When NiCu<sub>2</sub> [No. 71] is calculated with r2SCAN, the lattice constant a is 2.500 Å, the lattice constant b is 3.537 Å, the lattice constant c is 7.508 Å, the density is 9.292 g/cm³ and the mean distance to the nearest neighbour is 2.488 Å.
We ran PBEsol on MnTe [No. 194] (under 6 GPa pressure) and found that its lattice constant a is 3.786 Å, its lattice constant c is 5.894 Å, its density is 8.285 g/cm³, its mean distance to the nearest neighbour is 2.636 Å, its shortest distance from Mn to its first shell of neighbours is 2.636 Å and its longest distance from Mn to its first shell of neighbours is 2.947 Å. Experiment gives MnTe (NiAs type, P63/mmc) at ambient pressure a = 4.132, c = 6.712 Å. Experiment gives MnTe (hexagonal, P63/mmc) at ambient pressure a density of 6 g/cm³ (298 K).
We ran r2SCAN on ZrTiPd<sub>2</sub>Si<sub>4</sub> [No. 6] (-1% biaxial strain parallel to (100)) and found that its lattice constant a is 5.047 Å, its lattice constant b is 3.502 Å, its lattice constant c is 7.076 Å, its density is 6.179 g/cm³, its mean distance to the nearest neighbour is 2.450 Å and its shortest distance from Ti to its first shell of neighbours is 2.604 Å.
We ran r2SCAN on β-MoB [No. 63] and found that its lattice constant a is 3.149 Å, its lattice constant b is 8.506 Å, its lattice constant c is 3.085 Å, its density is 8.580 g/cm³, its mean distance to the nearest neighbour is 2.083 Å and its shortest distance from B to its first shell of neighbours is 1.846 Å. As measured, it has a = 3.142, b = 8.496, c = 3.072 Å (on the paper's own axes) and a density of 8.4 g/cm³ (β).
We ran PBE on Ti4NbN5 [C2/m] (-1% uniaxial strain along [100]) and found that its lattice constant a is 9.963 Å, its lattice constant b is 3.037 Å, its lattice constant c is 7.433 Å, its density is 6.005 g/cm³, its mean distance to the nearest neighbour is 2.110 Å and its shortest distance from Nb to its first shell of neighbours is 2.178 Å.
We ran PBE+D3(BJ) on ordered Ba<sub>0.5</sub>Sr<sub>0.5</sub>O<sub>10</sub> [No. 89] (-1% uniaxial strain parallel to [110]) and found that its lattice constant a is 5.711 Å, its lattice constant c is 9.135 Å, its density is 3.038 g/cm³, its mean distance to the nearest neighbour is 1.399 Å, its shortest distance from O to its first shell of neighbours is 1.233 Å and its longest distance from O to its first shell of neighbours is 1.277 Å.
When SnGe<sub>3</sub>Si<sub>8</sub> [No. 156] (-2.4% biaxial strain parallel to (0001)) is calculated with PBEsol, the lattice constant a is 3.836 Å, the lattice constant c is 19.74 Å, the density is 3.706 g/cm³, the mean distance to the nearest neighbour is 2.366 Å, the shortest distance from Si to its first shell of neighbours is 2.341 Å and the longest distance from Si to its first shell of neighbours is 2.580 Å.
When trigonal Te [No. 152] is calculated with PBE+D3(BJ), the lattice constant a is 4.320 Å, the lattice constant c is 5.965 Å, the density is 6.594 g/cm³, the mean distance to the nearest neighbour is 2.913 Å, the shortest distance from Te to its first shell of neighbours is 2.913 Å and the longest distance from Te to its first shell of neighbours is 2.913 Å. Measurements on it find a = 4.45, c = 5.91 Å (298 K) and a density of 6.24 g/cm³ (hexagonal-rhombohedral, metallic).